Formula  Symmetry  Case  Functional  Remark  Result  observed
rocksalt quicklime  Fm-3m  +5.4% shear strain between [110] and [001]  PBEsol  -  lowest ω$_{opt}$(Γ) (< 0 if imaginary) 268.1 cm⁻¹; relative permittivity ε$_{r}$ (electronic contribution, averaged over directions) 3.865; long-wavelength index of refraction (isotropic average) 1.966  unstrained CaO (lime, Fm-3m): refractive index = 1.84 (average index); unstrained CaO (rocksalt, Fm-3m): electronic permittivity = 3.33
Rb2TeBr3Cl3  Cm  -  LDA  -  hole conductivity effective mass (directional harmonic mean) 1.178 m0; frequency of the highest optical mode at Γ in the computed cell 262.9 cm⁻¹; mixing energy relative to Rb$_{2}$TeBr$_{6}$ and Rb$_{2}$TeCl$_{6}$ in the I4/m structure 8.131 meV per atom  -
scandium vanadate (ScVO$_{4}$)  Cmcm  -  r²SCAN  without LO-TO splitting  highest optical phonon frequency at Γ 939 cm⁻¹  ScVO4 (I41/a): highest zone-centre phonon = 826.1 cm⁻¹ (powder, Raman)
TiV$_{2}$Ga$_{4}$  I4/mmm  -  r²SCAN  -  ρ$_{calc}$ 6.936 g/cc; mean nearest-neighbor separation 2.568 Å; a 6.328 Å; cell length c 5.125 Å; mean bond length between the Ti site and its 4 nearest neighbours 2.676 Å  -
In$_{3}$P$_{2}$As  P-3m1  -0.5% uniaxial strain along [0001]  r²SCAN  -  phonon-limited basal-plane resistivity at 300 K 43.65 μΩ-cm; 300 K lattice-scattering resistivity along c 43.92 μΩ-cm; electron-phonon coupling strength λ 1.073; average distance an electron travels between collisions at 300 K 2.890 nm  -
Cs2SrMg2S4  C2/m  -0.8% biaxial strain in the (001) plane  PBEsol+D3(BJ)  -  computed minimum direct energy gap 2.930 eV  -
BaCa$_{3}$Pd  I4mm  -  PET-OMat-S (machine-learned potential)  -  Voigt–Reuss–Hill shear modulus 10.31 GPa; modulus of elasticity (Hill average) 25.85 GPa; C11 40.14 GPa; C12 12.27 GPa; C13 8.80 GPa; C33 23.62 GPa  -
SrCaNb$_{2}$B$_{8}$  Immm  -  r²SCAN  -  ρ$_{calc}$ 5.105 g/cc; mean nearest-neighbor separation 2.074 Å; a 3.122 Å; b lattice parameter 5.408 Å; cell length c 15.41 Å; mean bond length between the Sr site and its 18 nearest neighbours 2.933 Å  -
K$_{2}$AcSbSe$_{4}$  P2/m  on the lattice of K2AcSbTe4  r²SCAN  -  mean nearest-neighbor separation 3.237 Å; mean bond length between the Se site and its 6 nearest neighbours 3.418 Å  -
Sr$_{2}$ZnO$_{3}$  Immm  -  PBEsol  -  atomic volume 14.7 Å3/atom  -
KBrF$_{2}$  P6$_{3}$/mmc  -  LDA  -  C44 -3.72 GPa  -
TaAg$_{2}$In  P4mm  -  PET-OMAD-S (machine-learned potential)  without LO-TO splitting  highest optical phonon frequency at Γ 177 cm⁻¹  -
LaYGaSi  Amm2  -  MACE-MPA-0 (machine-learned potential)  -  incompressibility 62 GPa  -
zincblende zinc(II) oxide  -  -  PBEsol  doubtful  lattice thermal conductivity at 300 K, averaged over x, y and z 50.88 W/mK; average lattice thermal conductivity of the isotopically pure crystal at 300 K 56.98 W/mK  ZnO (hexagonal, P63mc): thermal conductivity = 54 W/(m K) (300 K, mean over crystal axes)
Nb$_{4}$C$_{2}$SnS  P-6m2  -  rVV10  -  atomic volume 15.3 Å3/atom  -
K4ZnSb2  R-3m  -  PBEsol  -  lowest ω$_{opt}$(Γ) (< 0 if imaginary) 24.99 cm⁻¹  -
Cu$_{3}$O  P-31m  -  PBEsol  -  average DOS within approximately ±0.4 eV of the Fermi level 0.274 states/eV per atom; frequency of the highest optical mode at Γ in the computed cell 428.0 cm⁻¹  -
BaB$_{2}$SiSe$_{6}$  P1  -  HLE17  doubtful  hole conductivity effective mass (directional harmonic mean) 1.823 m0  -
barium cyanamide (BaCN$_{2}$)  R-3m  +0.5% biaxial strain in the (0001) plane  r²SCAN  -  strain-induced change in total energy 0.117 meV per atom; mean in-plane normal stress in the tension-positive convention 0.352 GPa  -
YIn$_{2}$GaN$_{4}$  Pm  -  GW (G₀W₀@PBEsol)  -  computed bandgap energy 1.39 eV  -
2H-niobium diselenide  P6$_{3}$/mmc  +1.5% shear strain between [1-100] and [0001]  r²SCAN  -  average DOS within approximately ±0.2 eV of the Fermi level 0.927 states/eV per atom  -
HfTi$_{2}$N$_{2}$  Immm  -  HSE06  -  heat of formation -1.62 eV atom⁻¹  -
Ga$_{2}$BNSb$_{2}$  Imm2  -  PET-MAD-S 1.6 (machine-learned potential)  -  lowest ω$_{opt}$(Γ) (< 0 if imaginary) 64.56 cm⁻¹  -
CdSnPAs  I2$_{1}$2$_{1}$2$_{1}$  -  LDA  -  heat of formation -0.06 eV atom⁻¹  -